First-principles data

Formula; Symmetry; Theory; Remark; Calculated band gap [eV]; measured
HfOS; P4/nmm; HSEsol; -; 1.80; -
Ca1 Cl6 Sn2; P42/mnm; HSE; -; 3.65; -
Al3 As1 Ca12 Ga8 N36 Si12; P1; HSE; -; 3.56; -
Mo5 P6; P-62m; r²SCAN; -; 0.00; -
alpha-beryllium oxide; -; HSE; -; 9.58; band gap 10.6 eV
Be1 Cd1 Ga1 Li1 O4; Pc; HSE; -; 3.92; -
RbSiTe2; Fmm2; HSE; -; 2.25; -
tantalum pentoxide; C2/m; HSE; -; 3.82; Ta2O5 (phase not stated): band gap 4.0 eV
NdSm2Ta3O12; P2/c; HSE; 4f levels left out; 5.61; -
Ag1 Li1 Zn14; Amm2; r²SCAN; -; 0.00; -
Rb2 Te2 Zn1; P42/mcm; HSE; -; 2.68; -
B23 C18 N23; Cm; HSE; -; 1.41; -
MgInSbTe; P42/m; HSE; -; 1.70; -
Al4 Be1 S13 Si2 Tl4; I-4c2; DD-r2SCANH with spin-orbit coupling; -; 4.36; -
Al2 B3 O12 Y3; Ia-3d; r²SCAN; -; 3.45; -
F27 H24 Mg8 N6 Ru1 Tl3; P1; HSE; -; 4.18; -
Ni3Al2Si2; R-3m; r²SCAN; -; 0.00; -
AlHfTaO6; Pbcn; HSE; -; 5.30; -
dysprosium oxide; R-3m; HSE; 4f levels left out; 4.60; Dy2O3 (Ia-3): band gap 5.0 eV
Ir1 Zr2; I4/mcm; r²SCAN; -; 0.00; band gap 0 eV (a metal, no gap)
ordered MgTe0.5S0.5; P-4m2; HSE; -; 2.51; -
CsGaSe2; C2/c; r²SCAN; -; 2.96; -
F1 H4 K1 N2 Zn1; C2/c; HSE; -; 4.38; -
Pm2Sn2O7; Fd-3m; HSE; 4f levels left out; 4.55; -
Na7Cu2Ag2TlAs4; P1; HSE; -; 0.88; -
ordered Mg0.75Zn0.25O; Pmmm; r²SCAN; -; 3.76; -
germanium disulfide; I-43m; HSE; -; 3.73; GeS2 (phase not stated): band gap 3.4 eV
C1 I1 Y1; C2/m; r2SCAN+rVV10; -; 0.00; band gap 0 eV (a metal, no gap)
As1 In1 Mg2 Te2; P63mc; HSE; -; 1.99; -
Mn15 O16; Cmmm; r2SCAN+U; -; 0.81; -
N3 Sc4 Zn1; P63/mmc; r²SCAN; -; 0.00; -
Br18 Cs6 Ga1 Pb5; P-1; r2SCAN+rVV10; -; 0.68; -